Calculated properties

GaSF (space group Pnnm) | rVV10 | average volume per atom: 17.9 Å³/atom
Mo4InGeC2 (space group P-6m2, #187) | PET-OMat-S (machine-learned potential) | average volume per atom: 14.1 Å³/atom
ordered Sr0.5Ca0.5Pt3Ga2 (space group P6/mmm, #191) | DFT-r2SCAN | average volume per atom: 18.1 Å³/atom
In3GaAl4As8 (space group Pm) | DFT-HSE06 | average volume per atom: 24.8 Å³/atom
ScIrCoGa (space group F-43m, #216) | DFT-PBEsol | average volume per atom: 13.9 Å³/atom
BaPt4In6 (space group I-42m, #121) | PET-OMat-S (machine-learned potential) | average volume per atom: 23.7 Å³/atom
Ta8NbV5 (space group Pm) | DFT-PBEsol | average volume per atom: 16.0 Å³/atom
Mn5Fe2 (space group C2/c) | DFT-PBEsol | average volume per atom: 10.2 Å³/atom
Ag4Zn (space group C2/m, #12) | AM05 | average volume per atom: 16.3 Å³/atom
ordered Ba2Zn0.5Hg0.5O3 (space group Cc, #9) | DFT-HSE06 | average volume per atom: 18.5 Å³/atom
Ba3SiS5 (space group P-43m, #215) | DFT-r2SCAN | average volume per atom: 31.5 Å³/atom [observed: Ba3SiS5 (Pnma): volume 27.44 Å³/atom (diffraction)]
ordered Mg0.5Cd0.5O (space group Pmmn, #59) | DFT-HSE06 | average volume per atom: 11.2 Å³/atom